Calculated properties

1. MgAl2S4 [#166]: r2SCAN meta-GGA theoretical band gap Eg 2.5 eV; vs experiment: MgAl2S4 (Pnma): band gap = 4.33 eV (single crystal, 13 K, optical absorption)
2. AgTi2(PO4)3 [#167]: HSE06 hybrid DFT theoretical band gap Eg 3.7 eV
3. beta-BaZn2As2 [I4/mmm]: r2SCAN meta-GGA theoretical band gap Eg 0.0 eV; vs experiment: band gap = 0.23 eV (tetragonal ThCr2Si2-type (beta), ceramic, four-probe dc conductivity)
4. SrCaGe [#62]: HSE06 hybrid DFT theoretical band gap Eg 0.9 eV
5. PbMg8Cd15S24 [#1]: r2SCANh theoretical band gap Eg 2.2 eV
6. ordered Hf0.875Zr0.125O2 [#119]: r2SCAN meta-GGA theoretical band gap Eg 5.1 eV
7. MgFeCrO4 [#91]: r2SCANh theoretical band gap Eg 2.6 eV
8. MgSb2O6 [#136]: HSE06 hybrid DFT theoretical band gap Eg 3.2 eV; vs experiment: band gap = 4.05 eV (powder, UV-vis diffuse reflectance)
9. Pr2Au5Zn5 [#47]: r2SCAN+rVV10 (remark: 4f levels left out) theoretical band gap Eg 0.0 eV
10. Ag7InAl8S16 [I-4]: G0W0 with spin-orbit coupling theoretical band gap Eg 1.5 eV
11. In4Se3S2 [P3m1]: r2SCAN+rVV10 theoretical band gap Eg 0.8 eV
12. Nb5InC2 [#71]: HSE06 hybrid DFT theoretical band gap Eg 0.0 eV
13. LaCu3Se3 [#162]: an optimally tuned hybrid with spin-orbit coupling theoretical band gap Eg 1.9 eV
14. HfSnO4 [#13]: PBE0 theoretical band gap Eg 6.0 eV
15. La3CrTi3O12 [#6]: r2SCAN+U theoretical band gap Eg 2.1 eV
16. CuN3 [#141]: HSE06 hybrid DFT theoretical band gap Eg 2.0 eV; vs experiment: CuN3 (I41/a): band gap = 4.17 eV